Computed values

Q: What does r2SCAN+rVV10 give for ordered In0.5Ga0.5Se (P6_3mc)?
A: The atomic volume is 27.0 Å³ per atom.

Q: What does GFN1-xTB (tight binding) give for Ti (Fm-3m) (+3% equibiaxial strain in (110))?
A: The atomic volume is 18.9 Å³ per atom.
When unstrained Ti (P63/mmc) is measured, the volume is 17.66 Å³/atom (diffraction).

Q: What does DFT-PBE give for Cu2GaN2I (I-4m2)?
A: The formation energy per atom is 0.37 eV per atom.

Task: estimate the PBE+D3(BJ) result for ordered ReS1.5Se0.5 (Pm).
Answer: formation energy per atom -0.43 eV per atom

Q: What does DFT-PBEsol give for In2AlN2Sb (P3m1)?
A: The volumetric mass density is 6.282 g/cm^3, the ⟨dNN⟩ is 2.144 Å, the cell parameter a is 3.257 Å, the c lattice constant is 11.69 Å and the avg. NN distance at the N site (4 neighbors) is 2.030 Å.

Task: estimate the WC result for gamma-ZrH (P42/mmc).
Answer: density of electronic states g(E) within roughly 0.2 eV on either side of the Fermi level 0.548 states/eV per atom and mean carrier speed at the Fermi energy 3.511 10⁵ m/s

Task: estimate the AM05 result for CdMn2SnO6 (R3).
Answer: theoretical energy gap 0.00 eV

Task: estimate the LDA (VWN) result for TaWS2Se2 (P3m1) (at 6 GPa).
Answer: density of electronic states g(E) within roughly 0.2 eV on either side of the Fermi level 0.439 states/eV per atom

Q: What does rev-vdW-DF2 give for Ge3Bi2Te6 (R3m) (-1.6% equibiaxial strain in (0001))?
A: The atomic volume is 30.3 Å³ per atom.
As measured, unstrained Ge3Bi2Te6 (R3m) has a volume of 28.37 Å³/atom (diffraction).

Q: What does GFN1-xTB (tight binding) give for ε-Ti2N (P4_2/mnm) (-3% strain applied along the [100] axis)?
A: The elastic strain energy is -88.86 meV/atom and the uniaxial normal stress (compression negative) is 4.560 GPa.

Q: What does MACE-MPA-0 (machine-learned potential) give for Ru5Pt (Pmmn) (-0.75% equibiaxial strain in (001))?
A: The atomic volume is 13.9 Å³ per atom.

Task: estimate the DFT (LDA) result for PbSnO2 (P4mm).
Answer: GH 23.96 GPa, Hill-averaged Young's modulus 61.33 GPa, elastic stiffness constant C11 103.4 GPa, elastic stiffness constant C12 90.90 GPa and elastic stiffness constant C13 25.21 GPa

Q: What does DFT-PBEsol give for Mg2N2O7 (C2/m)?
A: The lowest zone-center optical phonon frequency (negative if imaginary) is -687.2 1/cm.

Q: What does DFT-r2SCAN give for In3As2Sb (P1) (ε_biax = +2.25% in the (010) plane, all other strains zero)?
A: The ⟨dNN⟩ is 2.718 Å, the minimum first-shell distance around In is 2.684 Å and the maximum distance from In to its first-shell neighbors is 2.872 Å.

Q: What does PET-OMAD-S (machine-learned potential) give for TiMoN (P2_1/c)?
A: The formation energy per atom is -1.01 eV per atom.

Q: What does DFT-PBE give for Fe3Ni3Si2 (Pmmm) (+1% equibiaxial strain in (100))?
A: The density of electronic states g(E) within roughly 0.2 eV on either side of the Fermi level is 0.649 states/eV per atom, the spin polarization near the Fermi level is -50.56 %, the largest atomic spin magnetic moment is 2.184 μ_B, the elastic strain energy is 1.131 meV/atom and the avg. in-plane stress (+ = tension) is 1.521 GPa.

Task: estimate the PBE+D3(BJ) result for NbPtSe2Te2 (P2/m) (using the VPtSe2Te2 cell parameters).
Answer: theoretical energy gap 0.00 eV

Q: What does PET-MAD-S 1.6 (machine-learned potential) give for YGaN2 (P-4m2)?
A: The elastic stiffness constant C44 is 48.96 GPa.

Task: estimate the DFT-PBEsol result for tetragonal SrSnO3 (I4/mcm).
Answer: atomic volume 13.3 Å³ per atom
In the lab, SrSnO3 (Pnma) shows a volume of 13.07 Å³/atom (diffraction).

Task: estimate the DFT-PBE result for ZnInGe (F-43m).
Answer: theoretical energy gap 0.00 eV

Task: estimate the DFT-PBE result for gamma-Cu5Zn8 (ε_biax = +1% in the (001) plane, all other strains zero) (remark: doubtful).
Answer: density of electronic states g(E) within roughly 0.4 eV on either side of the Fermi level 0.210 states/eV per atom

Task: estimate the DFT (LDA) result for LaMn2Ge2 (I4/mmm).
Answer: density of electronic states g(E) within roughly 0.2 eV on either side of the Fermi level 0.642 states/eV per atom, spin polarization near the Fermi level -7.04 % and largest atomic spin magnetic moment 1.738 μ_B
Experimentally, it has an ordered moment of 3.13 μB (ThCr2Si2-type tetragonal, for Mn, 28 K, powder neutron diffraction).

Task: estimate the rev-vdW-DF2 result for GaY2BN4 (Pmm2).
Answer: effective mass of electrons 0.19 m_0

Task: estimate the PBE+U result for Na2VF6 (P4_2/mnm).
Answer: atomic volume 14.2 Å³ per atom